First-principles data

Formula  Space group  System  Theory  Calculated E_gap [eV]  experiment
cubic BP  -  -  GW (G₀W₀@PBE)  1.8  band gap = 2.0 eV (zinc blende)
Mo1 O4 W1  Cm, monoclinic  -  PBE+D3(BJ)  0.8  -
Hg2 S2 Se1 Zn1(11-20)  P3m1, trigonal  8.3 Å thick layer  HSE06  1.8  -
Al2 Ga3 Sb5  -  film with its surfaces parallel to the (11-20) planes, ~9 Å slab cut parallel to the {110} planes of the cubic parent structure  HSE06@PBE  1.2  -
Ba2 O6 Sn1 Zr1  P4/mmm, tetragonal  -  LDA  3.5  BaZr0.5Sn0.5O3 (alloy, Pm-3m): band gap = 4.2 eV (UV-vis diffuse reflectance at room temperature)
Al3PAs2  P3m1  -  PBE+D3  1.4  -
As2 Ga2 In3 P3(11-20)  R3m, rhombohedral  4.1 Å thick layer  r2SCAN  2.0  -
Pb3Sn  P63/mmc  (0001) surface, 5.6 Å film  PBE  0.0  -